Task: estimate the DFT (LDA) result for In2AlPSb2 (space group Cm) (at 2 GPa).
Answer: volume 27.8 Å3/atom

Q: What does PET-MAD-S 1.6 (machine-learned potential) give for InAlSe3 (space group Cc)?
A: The volume is 27.7 Å3/atom.

Q: What does BLYP give for BaPdO3 (space group P63mc) (-1.2% uniaxial strain along [11-20])?
A: The volume is 16.3 Å3/atom.

Q: What does DFT-HSE06 give for hexagonal NbB2 (-1.6% biaxial strain in the (10-10) plane)?
A: The volume is 8.9 Å3/atom.

Task: estimate the DFT-r2SCAN result for rhombohedral Al2S3 (space group R-3).
Answer: volume 17.6 Å3/atom

Task: estimate the DFT-PBEsol result for orthorhombic ordered BaZrAs0.5P0.5 (space group Imma).
Answer: volume 30.7 Å3/atom

Q: What does TM give for SrCo2Al9 (space group P6/mmm)?
A: The volume is 17.1 Å3/atom.

Task: estimate the DFT-PBEsol result for tetragonal AgNiZn2 (space group P4/mmm).
Answer: volume 13.3 Å3/atom

Q: What does SOGGA give for tetragonal CoV (space group P4/mmm)?
A: The volume is 11.2 Å3/atom.

Task: estimate the PET-OMat-S (machine-learned potential) result for rock-salt InP (space group Fm-3m).
Answer: volume 21.2 Å3/atom
As measured, InP (F-43m) has a volume of 25.27 Å³/atom (diffraction).

Q: What does DFT-HSE06 give for PbSnTe2 (space group R3m)?
A: The volume is 35.0 Å3/atom.

Q: What does DFT-HSE06 give for hexagonal La2AgCd3 (space group P-6m2) (at 1.5 GPa)?
A: The volume is 25.5 Å3/atom.

Q: What does PET-OMat-S (machine-learned potential) give for monoclinic Y2CrN (space group C2/m)?
A: The volume is 20.1 Å3/atom.

Task: estimate the DFT (LDA) result for trigonal TiMo3N4 (space group P-3m1).
Answer: volume 9.6 Å3/atom

Q: What does DFT (LDA) give for zinc-blende CdSe (space group F-43m) (+1% biaxial strain in the (110) plane)?
A: The volume is 27.2 Å3/atom.
Measurements on unstrained CdSe (P63mc) find a volume of 28.05 Å³/atom (diffraction).

Task: estimate the vdW-DF3-opt2 result for rock-salt InAs (space group Fm-3m) (+1% biaxial strain in the (001) plane).
Answer: volume 23.7 Å3/atom
Experimentally, unstrained InAs (F-43m) has a volume of 27.79 Å³/atom (diffraction).

Task: estimate the DFT-HSE06 result for tetragonal SrPbO3 (space group I4/mcm).
Answer: volume 14.6 Å3/atom
In experiments on SrPbO3 (Pnma), the volume is 14.54 Å³/atom (diffraction).

Q: What does r2SCAN+D3(BJ)-ATM give for trigonal SrLaAg2Ga2 (space group P-3m1) (-1.2% uniaxial strain along [11-20])?
A: The volume is 24.8 Å3/atom.

Q: What does DFT-r2SCAN give for Mg2Si (space group P4/nmm)?
A: The volume is 19.9 Å3/atom.
Measurements on Mg2Si (Fm-3m) find a volume of 21.22 Å³/atom (diffraction).

Task: estimate the PET-OMat-S+D3(BJ) (machine-learned potential) result for SbO2F (space group Cc).
Answer: volume 12.7 Å3/atom

Q: What does DFT-PBEsol give for Ru8Ga (space group I4/mmm)?
A: The volume is 13.5 Å3/atom.

Task: estimate the DFT-HSE06 result for tetragonal ordered CdGe0.5Si0.5As2 (space group I-4) (at 1.5 GPa).
Answer: volume 24.1 Å3/atom

Q: What does N12 give for monoclinic NaPS2 (space group C2/c)?
A: The volume is 21.2 Å3/atom.

Q: What does DFT-HSE06 give for tetragonal Ir2PdIn2Ga (space group I4mm)?
A: The volume is 16.0 Å3/atom.

Task: estimate the DFT-HSE06 result for tetragonal LaNaOS (space group P4/nmm).
Answer: volume 19.8 Å3/atom

Q: What does DFT (LDA) give for CsRbLi4Bi2 (space group Pmm2)?
A: The volume is 29.9 Å3/atom.

Q: What does DFT-r2SCAN give for rhombohedral LuAuTe2 (space group R-3m)?
A: The volume is 35.6 Å3/atom.

Q: What does rigid-ion Morse (force field) give for Sr3Ca3GeO8 (space group C2/m) (+1.5% biaxial strain in the (001) plane)?
A: The volume is 15.8 Å3/atom.

Q: What does PET-OMat-S (machine-learned potential) give for rhombohedral BaPdCuAl (space group R3m)?
A: The volume is 24.5 Å3/atom.

Task: estimate the mBEEF result for tetragonal LuInGa2N4 (space group I-4).
Answer: volume 13.5 Å3/atom

Task: estimate the r2SCAN+rVV10 result for trigonal NbMoSeTe3 (space group P3m1).
Answer: volume 25.4 Å3/atom

Q: What does MS0 give for B2 CsI?
A: The volume is 50.3 Å3/atom.
Experiment gives it a volume of 47.62 Å³/atom (diffraction).